DFT results

## SbTeBr(001) surface (Pnma, No. 62)
r2SCAN+D4 results
surface energy per unit area: 0.2 J m⁻²

## Hf3CN (Fddd, No. 70)
r2SCAN, with independent particles results
film extinction coefficient at 193 nm: 1.49
film n at 193 nm: 2.26

## beta-AgLi (Pm-3m, No. 221)
r²SCAN results
mean atomic volume: 16 Å3/atom
lab value: volume = 15.90 Å³/atom (diffraction)

## PN2H (I212121, No. 24)
HSE results
calculated Eg: 6.2 eV

## LiLa3Y3Al3Se14 (P3)
r2SCAN+rVV10 results
bulk elastic modulus: 54 GPa

## Co4Sb9As3 (R3)
r2SCAN+rVV10 results
ρ_calc: 7.54 g/cc
E_hull (compound itself excluded from the hull): 29 meV atom⁻¹
cohesive energy (E_coh): 3.56 eV/atom

## RaGeO3 (P212121, No. 19)
r²SCAN results
ρ_calc: 6.34 g/cc
E_hull (compound itself excluded from the hull): 5 meV atom⁻¹
cohesive energy (E_coh): 5.20 eV/atom

## Hg2Zn3Se5 (Imm2)
r2SCAN+rVV10 results
magnetic moment per atom: 0.0 Bohr magnetons per atom

## Ti2Nb2In (P4/nmm)
r²SCAN results
ω_log (r2SCAN): 14.2 meV
λL (clean limit, r2SCAN): 59 nm
coherence length ξ of the defect-free superconductor calculated with the r2SCAN functional: 36 nm
superconducting gap variation over the Fermi surface (r2SCAN): 60 %
r2SCAN-calculated λ × mean-squared phonon energy: 280 meV²

## Ti4SiC3 (P63/mmc), (0001) surface
GGA-PBEsol results
surface energy per unit area: 2.9 J m⁻²

## CuSc6N4 (I4/mmm), (110) surface
r²SCAN results
electron work function: 2.9 eV

## WV(130) surface (Cmmm, No. 65)
GGA-PBEsol results
surface energy per unit area: 3.5 J m⁻²

## NbZr6N7 (R-3, No. 148)
GGA-PBEsol results
ρ_calc: 7.55 g/cc
E_hull (compound itself excluded from the hull): 22 meV atom⁻¹
N(EF): 0.33 per eV per atom

## Ge5P12Se5 (Pm)
r2SCAN+rVV10, an upper bound results
polar well depth: 24.7 meV atom⁻¹
energy barrier for polarization reversal: 27.9 meV atom⁻¹

## rock-salt CdS (Fm-3m)
r²SCAN results
shear modulus of elasticity: 39 GPa
Young's modulus: 100 GPa
lab value: CdS (P63mc): Young's modulus = 42 GPa; CdS (hexagonal, P63mc): shear modulus = 15 GPa (293 K, polycrystal average from single-crystal data)

## SnZnBaAs (I4/mmm, No. 139)
r2SCAN+rVV10 results
ρ_calc: 6.06 g/cc
E_hull (compound itself excluded from the hull): 86 meV atom⁻¹
cohesive energy (E_coh): 3.32 eV/atom
N(EF): 0.28 per eV per atom